formula	symmetry	system	functional	remark	result	observed
In5P2AsBi2	Cm	-	r2SCAN+D3(BJ)	doubtful: it includes the strain energy of another functional's geometry	formation energy -0.19 eV per atom	-
perovskite CsCdF3	-	+2% [110] uniaxial strain	r²SCAN	-	volume 18.2 Å³ per atom	-
Pt2Al	P63/mmc	-	r2SCAN+rVV10	-	calculated band gap 0.00 eV	-
Ge2SSe	P4/nmm	-	GGA-PBEsol	-	volume 20.3 Å³ per atom	-
VNb2CN2	P3m1	at the lattice parameters of TiNb2CN2	r²SCAN	-	density of states within about 0.2 eV of the Fermi level 0.571 states/eV per atom	-
MnFeNi2	Pmmm	-	revPBE	-	net magnetic moment 0.00 μB per atom	-
TlGaSeTe	P-3m1	-	r2SCAN+D3(BJ)	-	volume 30.3 Å³ per atom	-
A15 Nb3Sn	-	-	PET-MAD-S 1.6 (machine-learned potential)	-	formation energy -0.22 eV per atom	NbSn0.3333 (alloy, Pm-3n): formation enthalpy -21.59 kJ/mol, or -0.1678 eV/atom (298 K, Knudsen effusion mass spectrometry at high temperature)